Crystal, Space group, Case, Method, Remark, Result, measured
tetragonal Sc₅Sb₄S, #139, -, r2SCAN+rVV10, -, mean atomic volume 23.7 Å^3/atom, -
tetragonal NaInTe₂, #140, -, r2SCAN+rVV10, -, elongation of the equilibrium morphology 2.26; ECS flatness 1; percentage area of the main crystallographic form in the equilibrium habit 35 %; surface energy weighted by Wulff facet area fractions 0.32 J m-2; formation energy of a 5 nm nanoparticle -0.644 eV per atom; particle sphericity from the Wulff construction 0.88, -
(110) chalcopyrite MgSnAs₂ surface, #122, -, r2SCAN+rVV10, -, EA (semi-local DFT) 4.45 eV; semilocal ionization energy 5.35 eV, -
tetragonal Cu₃₂MgCd₁₅O₆₄, #82, -, r2SCAN+U, -, enthalpy of formation -0.87 eV per atom, -
half-Heusler ScPtSb, -, face: (1 0 0), a search for surface states (r2SCAN), may differ on a face or cut of like energy, theoretical energy range of the band gap covered by surface states 0.75 eV, -
orthorhombic HgCdAsCl, #51, -, r2SCAN+rVV10, -, mean atomic volume 28.9 Å^3/atom, -
BaSc2Te4, Pnma, -, r2SCAN+rVV10, -, incompressibility 48 GPa, -
orthorhombic Ca₂SnO₄, #55, -, "a calculation of effective masses (r2SCAN on HSE06's structure, without spin-orbit coupling)", -, energy separation between the CBM and the opposite-spin conduction band edge 0.00 eV; vertical energy gap from the conduction band edge to the next band up 1.55 eV; minimum energy spacing between the highest and second-highest valence bands near the band edge 0.00 eV; smallest principal effective mass of holes 2.27 mₑ; maximum eigenvalue of the hole effective-mass tensor 4.27 mₑ; absolute VBM offset between spin channels 0.00 eV, -
hexagonal SrPd₂In, #194, -, DFT-r2SCAN, -, enthalpy of formation -0.69 eV per atom, -
(41̄3̄2) rhombohedral Hf₁₂TiN₇ surface, #148, -, DFT-r2SCAN, -, work function Φ 3.45 eV, -
tetragonal CuGa₃P₂Se₂, #115, -, "the study of doping limits (r2SCAN, against HSE06's band edges)", -, n-type dopability limit below the conduction-band minimum (CBM) 0.68 eV; EF − EV at the p-type doping limit -0.02 eV, -
Ca32Ti7RuN32, P1, -, r2SCANh, -, net spin moment 0.00 Bohr magnetons per atom, -
cubic Co₇PtSi₁₆, #225, -, DFT-r2SCAN, -, net spin moment 0.00 Bohr magnetons per atom, -
monoclinic Cd₂Ge₂As₃P, #5, titanium atom occupying a cadmium lattice site, the study of a defect in HSE06 (with r2SCAN+rVV10's lattice and size correction), -, donor ionisation energy EC − ED calculated with HSE06 0.39 eV; HSE06 energy separation between the deepest defect level and the nearest band edge 0.39 eV, -
(303̄1) hexagonal CaNi₅ surface, #191, spin-restricted, DFT-r2SCAN, -, surface energy per unit area 1.92 J m-2, -
orthorhombic Mg₃Pd₃Au₂, #47, -, DFT-r2SCAN, -, D_calc 10.11 g/cm3; formation energy ΔEcp relative to the most competing phases 11 meV per atom; cohesive energy per atom 3.65 eV per atom; density of states at the Fermi energy 0.22 per eV per atom, -
monoclinic SnGeTe₂, #6, zinc interstitial defect, "the study of a defect (r2SCAN+rVV10, against HSE06's band edges)", -, "E_form (mid-gap Fermi level, growth conditions favoring the defect) 1.77 eV; midgap interstitial formation energy E_form relative to the elemental phase 0.84 eV", -
orthorhombic KNd₂CuS₄, #63, -, r2SCAN+rVV10, -, mean atomic volume 24.3 Å^3/atom, volume = 24.27 Å³/atom (diffraction)
thortveitite-type Cd₂As₂O₇, -, -, DFT-r2SCAN, -, D_calc 5.33 g/cm3; formation energy ΔEcp relative to the most competing phases 9 meV per atom; cohesive energy per atom 3.91 eV per atom, -
tetragonal Cu₂MoO₄, #141, -, HSEsol, -, net spin moment 0.00 Bohr magnetons per atom, -
Pd5InP, P4/mmm, (201) surface, DFT-r2SCAN, -, surface energy per unit area 1.53 J m-2, -
tetragonal Hf₈C₃N₅, #139, -, DFT-r2SCAN, -, D_calc 13.35 g/cm3; formation energy ΔEcp relative to the most competing phases 8 meV per atom; cohesive energy per atom 7.75 eV per atom; density of states at the Fermi energy 0.20 per eV per atom, -
(100) cubic Ti₄CN₃ surface, #221, -, the study of adsorption in BEEF-vdW (on RPBE's structures), -, Bayesian error estimate σ for the adsorption energy of oxygen (BEEF-vdW) 0.39 eV, -
(404̄1) rhombohedral In₁₅SnO₂₄ surface, #148, -, DFT-r2SCAN, -, surface energy per unit area 0.98 J m-2, -
monoclinic Tm₃Y₂Pt₄, #14, -, DFT-r2SCAN, -, shear modulus μ 22 GPa; Young's modulus (Y) 61 GPa, -
rhombohedral InB₃O₆, #146, -, DFT-r2SCAN, -, clamped-ion permittivity ε∞ computed with the r2SCAN functional 3.85, -
CrMo7F48, Immm, -, HSE06+D3, -, mean atomic volume 17.6 Å^3/atom, -
tetragonal ZrSiTe, #129, -, r2SCAN+rVV10, -, shear modulus μ 44 GPa; Young's modulus (Y) 103 GPa, -
(111) monoclinic Cs₂CO₃ surface, #14, -, r2SCAN+rVV10, perhaps lowered by a distortion, surface energy per unit area 0.34 J m-2, -
MnTe2, Pnnm, -, DFT-r2SCAN, -, mean atomic volume 28.5 Å^3/atom, MnTe2 (Pa-3): volume = 27.89 Å³/atom (diffraction)
monoclinic V₂O₃, -, -, DFT-r2SCAN, -, enthalpy of formation -2.65 eV per atom, "V2O3 (R-3c): formation enthalpy = -1219 kJ/mol (298 K, Kubaschewski thermochemical tables)"
tetragonal CrAl₃, #139, -, DFT-r2SCAN, -, D_calc 3.75 g/cm3; formation energy ΔEcp relative to the most competing phases -68 meV per atom; cohesive energy per atom 3.77 eV per atom; density of states at the Fermi energy 0.27 per eV per atom, -